formula, space group, system, theory, result, measured
SrPbF4, R-3m, "+2% biaxial strain in the (0001) plane, other dimensions held", GGA-PBE, theoretical minimum direct energy gap 4.979 eV, -
orthorhombic TiS2 (titanium(IV) sulfide), Pca21, with the lattice vectors of HfS2, HSE06, theoretical minimum direct energy gap 1.415 eV, -
cubic VO (vanadium monoxide), Pm-3m, -, WC, "near-Fermi-level density of states (DOS, window half-width ≈ 0.2 eV) 0.592 states/eV per atom", -
AlB2-type scandium diboride, -, -, rev-vdW-DF2, ΔHf -0.90 eV per atom, "formation enthalpy = -307 kJ/mol (298 K, solute-solvent drop calorimetry)"